Computed values

* ScAs (space group P63/mmc), on the lattice of ScSb: HSE06 theoretical energy gap 0.00 eV [measured: unstrained ScAs (Fm-3m): band gap 0 eV (metallic, no gap)]
* MgZnSn2As4 (space group Aem2): r2SCAN0 theoretical energy gap 1.43 eV
* Mg2CuAl (space group P6_3/mmc): EAM (force field) Voigt–Reuss–Hill shear modulus 12.46 GPa, Hill-averaged Young's modulus 34.98 GPa, C11 78.72 GPa, C12 67.84 GPa, C13 44.56 GPa, C33 77.11 GPa
* carbon diselenide (CSe2) (space group P4_2/mnm), at 4 GPa, initial structure P41212: HSE06 theoretical energy gap 1.52 eV
* TiNb2Mo3 (space group Cmmm): BEEF-vdW density of electronic states g(E) within roughly 0.2 eV on either side of the Fermi level 1.100 states/eV per atom
* AlAgF6 (space group R-3), -3% axial strain in the [0001] direction: r2SCAN strain energy Es 2.535 meV atom⁻¹, axial stress under uniaxial loading (tensile positive) -1.966 GPa
* PbPtO3 (space group Cmcm): revTPSS (remark: doubtful: it includes the strain energy of another functional's geometry) E_f -0.72 eV/atom
* TaPt6Sn (space group P4/mmm): optB88-vdW density of electronic states g(E) within roughly 0.2 eV on either side of the Fermi level 0.563 states/eV per atom